Computed values

[PET-OMat-S (machine-learned potential)] SnSi3 [R3]: average volume per atom = 23.7 A^3/atom
[PBE] VAlO3 [R3c], no spin: average volume per atom = 9.3 A^3/atom
[Stillinger-Weber (force field)] ordered Hg0.5Zn0.5Se [P3m1, no. 156], -1% equibiaxial strain in (0001): average volume per atom = 25.0 A^3/atom
[PBE] ZrTaTi6Si8 [Pmm2]: average volume per atom = 15.3 A^3/atom
[r2SCAN] Hf2BiNaO6 [P4/mmm, no. 123]: average volume per atom = 13.5 A^3/atom
[PET-OMat-S (machine-learned potential)] VSiCSn [Pmm2, no. 25] (remark: not the ground state): average volume per atom = 16.5 A^3/atom
[rev-vdW-DF2] aurous bromide [P42/ncm, no. 138], +1.6% equibiaxial strain in (001): average volume per atom = 28.1 A^3/atom; vs lab value: unstrained AuBr (P42/ncm): volume = 28.02 Å³/atom (diffraction)
[MACE-MPA-0 (machine-learned potential)] ZnCoO2 [Cm, no. 8]: average volume per atom = 12.4 A^3/atom
[PBEsol] Al3In2Sc2N7 [Cm, no. 8], -2.25% equibiaxial strain in (001): average volume per atom = 10.2 A^3/atom
[r2SCAN] Mo2WZrN4 [P2/m, no. 10], ε_[010] = -1.5%, uniaxial: average volume per atom = 10.5 A^3/atom
[GFN1-xTB (tight binding)] TaSi3CGe3 [Pmm2, no. 25]: average volume per atom = 15.5 A^3/atom
[MACE-MPA-0 (machine-learned potential)] TlAu2Y [Fm-3m, no. 225]: average volume per atom = 22.5 A^3/atom
[PBEsol] Sn2NiAg5 [Pm, no. 6], +1.2% equibiaxial strain in (100): average volume per atom = 17.3 A^3/atom
[LDA] WMoN2 [P3m1], +3% biaxial strain in the (10-10) plane: average volume per atom = 11.7 A^3/atom
[TPSS] PtRu2 [P-62m, no. 189]: average volume per atom = 14.1 A^3/atom
[PBEsol] VKRb2O8 [I-42m, no. 121]: average volume per atom = 15.2 A^3/atom
[PBE+D3(BJ)] ordered Hf0.5Zr0.25Ti0.25S2 [P2/m, no. 10]: average volume per atom = 20.8 A^3/atom
[PBE+U] Pd6Gd2SrP6 [Immm, no. 71]: average volume per atom = 17.3 A^3/atom
[r2SCAN+D3(BJ)-ATM] SnHfO4 [Pmma, no. 51], -4.5% equibiaxial strain in (100): average volume per atom = 19.1 A^3/atom
[GFN1-xTB (tight binding)] MoSSe [P63mc, no. 186] (remark: doubtful: it relaxed to a cell whose proportions differ from the given one's by over 8%): average volume per atom = 18.9 A^3/atom
[PBE] MgDy4Ni [F-43m]: average volume per atom = 26.1 A^3/atom
[LDA] Ir2Si [P63/mmc, no. 194]: average volume per atom = 13.4 A^3/atom
[PET-MAD-S 1.6+D3(BJ) (machine-learned potential)] ordered MgSe0.25Te0.75 [R3m, no. 160]: average volume per atom = 31.2 A^3/atom
[rev-vdW-DF2] ordered Sn0.5Ge0.5Se [P21/m, no. 11]: average volume per atom = 25.6 A^3/atom
[PBEsol] NbVHfN3 [Imm2, no. 44], under 16 GPa: average volume per atom = 9.8 A^3/atom
[PBEsol] W3Ta2Ge2Si8 [Fmm2, no. 42], +2% equibiaxial strain in (001): average volume per atom = 14.5 A^3/atom
[MEAM (force field)] bcc Fe [Im-3m]: average volume per atom = 11.7 A^3/atom; vs lab value: volume = 11.77 Å³/atom (300 K, diffraction)
[PET-OMat-S (machine-learned potential)] ZnIr3N [Pm-3m, no. 221]: average volume per atom = 13.6 A^3/atom
[PET-MAD-S 1.6 (machine-learned potential)] AlIn2As2Sb [I-4m2, no. 119]: average volume per atom = 28.4 A^3/atom
[r2SCAN+D3(BJ)] AsSbSeTe2 [R3m, no. 160]: average volume per atom = 28.5 A^3/atom
[MACE-MPA-0 (machine-learned potential)] Ti2NbHfO8 [Pmmm, no. 47], under 16 GPa: average volume per atom = 10.9 A^3/atom
[PET-OMat-S (machine-learned potential)] SnTaSr2O6 [P4/mmm, no. 123], under 5 GPa: average volume per atom = 13.5 A^3/atom